Simulation summary

Hf4ZrC5 (R-3m) was studied in SCAN, where its density of states within about 0.4 eV of the Fermi energy equals 0.128 states/eV per atom. Within r2SCAN meta-GGA, MgAg (R3̄m) is found to have a density of states within about 0.4 eV of the Fermi energy of 0.276 states/eV per atom. IrPtAg₂ (Pmm2) was studied in revPBE (remark: doubtful), where its density of states within about 0.4 eV of the Fermi energy equals 0.798 states/eV per atom. Within GGA-PBE, Sb substituting for Pb in PbGe3 (P63mc) (1 in 8) is found to have a density of states within about 0.4 eV of the Fermi energy of 0.196 states/eV per atom. A neutral Ga-on-Mn antisite in MnGa4 (Im-3m) (30-atom cell) was studied in GGA-PBE, where its density of states within about 0.4 eV of the Fermi energy equals 0.421 states/eV per atom, its spin polarisation of the electronic states near the Fermi level equals 8.13 %, its total spin moment per cell equals 1.931 μ_B and its maximum site-projected spin moment equals 1.145 μ_B. Within vdW-DF, an yttrium dopant on a calcium site (next to 1 Ca, 12 Mg and 3 Sr) in SrCa₃Mg₈ (P3m1) (1/9 substitution) is found to have a density of states within about 0.4 eV of the Fermi energy of 0.721 states/eV per atom. Sn₃SiGe₄ (P4̄3m) was studied in BLYP, where its density of states within about 0.4 eV of the Fermi energy equals 0.048 states/eV per atom. Within DFT-LDA, Fe₂Ni₃Zn (P4/mmm) is found to have a density of states within about 0.4 eV of the Fermi energy of 0.814 states/eV per atom, a spin polarisation of the electronic states near the Fermi level of -19.44 % and a maximum site-projected spin moment of 2.477 μ_B. Sr₄Bi₃ (I4̄3d) was studied in GGA-PBE (remark: doubtful), where its density of states within about 0.4 eV of the Fermi energy equals 0.514 states/eV per atom. Hf₃Zr₄Sn (Pmm2) was studied in WC, where its density of states within about 0.4 eV of the Fermi energy equals 1.046 states/eV per atom. Within r2SCAN meta-GGA, a neutral missing gold atom in PdAu (R3̄m) (biaxial ε_∥ = +0.8% in (0001) ({111} in cubic indices), 32 atoms/cell) is found to have a density of states within about 0.4 eV of the Fermi energy of 0.631 states/eV per atom. CoS2 (Pa-3) was studied in GGA-PBEsol, where its density of states within about 0.4 eV of the Fermi energy equals 0.586 states/eV per atom, its spin polarisation of the electronic states near the Fermi level equals 21.48 % and its maximum site-projected spin moment equals 0.684 μ_B. Measurements on it find an ordered moment of 0.85 μB (for Co, neutron diffraction). WZrTe₄ (Pmn2₁) was studied in r²SCAN+D3(BJ)+SOC, where its density of states within about 0.4 eV of the Fermi energy equals 0.484 states/eV per atom. Within GGA-PBEsol, a hafnium dopant on a titanium site in γ-CuTi-type TiAg (dopant: Hf, 12.5%) is found to have a density of states within about 0.4 eV of the Fermi energy of 0.559 states/eV per atom. TiInO₃ (R3c) was studied in RPBE, where its density of states within about 0.4 eV of the Fermi energy equals 0.473 states/eV per atom, its spin polarisation of the electronic states near the Fermi level equals 60.86 % and its maximum site-projected spin moment equals 0.591 μ_B. A neutral C vacancy (site 3 of 5) in MoSi4C5 (P3m1) (40-atom cell) was studied in GFN1-xTB (tight binding), where its density of states within about 0.4 eV of the Fermi energy equals 0.336 states/eV per atom. An aluminum dopant on a silicon site (site 2 of 5) in Si₅C₃Ge₂ (Cm) (1/15 substitution) was studied in GGA-PBE, where its density of states within about 0.4 eV of the Fermi energy equals 0.180 states/eV per atom. Within rev-vdW-DF2, a carbon dopant on a boron site in YRu₃B₂ (P6/mmm) (dopant: C, 8.33%) is found to have a density of states within about 0.4 eV of the Fermi energy of 0.658 states/eV per atom. Within GGA-PBE, the Zr₃C₂(0001) surface (R3̄c) (film 10.7 angstroms in thickness) is found to have a density of states within about 0.4 eV of the Fermi energy of 0.726 states/eV per atom. Within GGA-PBEsol, a neutral Si vacancy (site 2 of 5) in SnSi5C4Ge2 (P1) (24-atom cell) is found to have a density of states within about 0.4 eV of the Fermi energy of 0.160 states/eV per atom. Within rev-vdW-DF2, an aluminum dopant on a platinum site in PtSeTe (P3m1) (1/9 substitution) (remark: doubtful) is found to have a density of states within about 0.4 eV of the Fermi energy of 0.338 states/eV per atom. Within PBE+D3(BJ), Ta₂Mo₂SSe₇ (P3m1) is found to have a density of states within about 0.4 eV of the Fermi energy of 0.367 states/eV per atom. Hf4CN3 (Pm-3m) was studied in r2SCAN meta-GGA, where its density of states within about 0.4 eV of the Fermi energy equals 0.250 states/eV per atom. A neutral Al-on-Pt antisite in LiPtAl2 (Fm-3m) (32-atom cell) was studied in GGA-PBEsol, where its density of states within about 0.4 eV of the Fermi energy equals 0.196 states/eV per atom. Within GGA-PBE, Mg₄InSb (R3̄m) is found to have a density of states within about 0.4 eV of the Fermi energy of 0.208 states/eV per atom. Within DFT-LDA, Li₂AgSn (Fm3̄m) (remark: doubtful) is found to have a density of states within about 0.4 eV of the Fermi energy of 0.276 states/eV per atom. A nitrogen dopant on a carbon site in Ti₃C₂Si MAX phase (dopant: N, 25%) was studied in r2SCAN meta-GGA, where its density of states within about 0.4 eV of the Fermi energy equals 0.335 states/eV per atom. A neutral Si interstitial in GeSi9C4 (Cm) (42-atom cell) was studied in r2SCAN meta-GGA, where its density of states within about 0.4 eV of the Fermi energy equals 0.111 states/eV per atom. TaNb4N5 (P-6m2) was studied in r2SCAN meta-GGA, where its density of states within about 0.4 eV of the Fermi energy equals 0.089 states/eV per atom. Within r²SCAN+D3(BJ)-ATM, ThOs2B2 (Fddd) is found to have a density of states within about 0.4 eV of the Fermi energy of 0.307 states/eV per atom. A neutral missing titanium atom (site 3 of 3) in HfW₂Ti₅C₈ (C2/m) (periodic cell with 32 atoms) was studied in r2SCAN meta-GGA, where its density of states within about 0.4 eV of the Fermi energy equals 0.286 states/eV per atom. HfTi₃N₄ (R3̄m) was studied in r2SCAN meta-GGA, where its density of states within about 0.4 eV of the Fermi energy equals 0.372 states/eV per atom.